Computed values

r2SCAN+rVV10 gives AgCrP₂Se₆ (space group C2/c) a volume of 23.3 Å³ per atom.
r2SCAN gives infinite-layer CaCuO₂ a volume of 11.6 Å³ per atom.
r2SCAN gives Pb₇SiO₁₆ (space group Immm) a volume of 13.2 Å³ per atom.
r2SCAN gives Y₃IrO (space group Cmcm) a volume of 20.3 Å³ per atom.
r2SCAN+rVV10 gives Gd(SH)S (space group R-3m) a volume of 20.8 Å³ per atom.
r2SCAN predicts that Cu5Au7 (space group C2/m) has a volume of 15.1 Å³ per atom.
r2SCAN gives PbPt₂O₆ (space group P3̄1m) a volume of 12.3 Å³ per atom.
r2SCAN gives Mn₉Co₈ZnAl₁₈ (space group C2/m) a volume of 12.6 Å³ per atom.
r2SCAN predicts that Mg3Hg2Se5 (space group I-4m2) has a volume of 27.6 Å³ per atom.
HSE06+D3 predicts that CdSnSbP (space group Cc) has a volume of 28.4 Å³ per atom.
r2SCAN predicts that Sr₃Ni₆Sb₄As₂ (space group Immm) has a volume of 20.0 Å³ per atom.
HSE06 gives BaIn2Se4 (space group Fddd) a volume of 32.1 Å³ per atom.
r2SCAN predicts that LiPd₂Be (space group Fm3̄m) has a volume of 11.7 Å³ per atom.
r2SCAN gives Gd₂Zn (space group I4/mmm) a volume of 26.6 Å³ per atom.
r2SCAN predicts that MnRuAs4 (space group P2/m) has a volume of 17.2 Å³ per atom.
r2SCAN predicts that BaSrZrSnO₆ (space group F4̄3m) has a volume of 14.2 Å³ per atom.
r2SCAN+rVV10 predicts that La₂Ni₂Te (space group P6₃/mmc) has a volume of 24.7 Å³ per atom.
r2SCAN+rVV10 gives LiZnAsO₄ (space group I4̄) a volume of 12.6 Å³ per atom.
r2SCAN predicts that AlHf₂₇N₂₇ (space group F4̄3m) (NM calculation) has a volume of 11.7 Å³ per atom.
Measurements on CsLaCdTe3 (Cmcm) find a volume of 39.28 Å³/atom (293 K, diffraction). r2SCAN+rVV10 gives CsLaCdTe3 (space group Cmcm) a volume of 39.3 Å³ per atom.
r2SCAN predicts that CaAsP₂ (space group P1̄) has a volume of 21.3 Å³ per atom.
When Al2Se3 (Cc) is measured, the volume is 24.63 Å³/atom (diffraction). r2SCAN+rVV10 predicts that Al2Se3 (space group P-3m1) has a volume of 21.8 Å³ per atom.
r2SCAN predicts that Mg₁₆Zr₃₂CN₁₆ (space group R3m) (NM calculation) has a volume of 17.8 Å³ per atom.
r2SCAN predicts that CoIr₂ (space group Immm) has a volume of 13.2 Å³ per atom.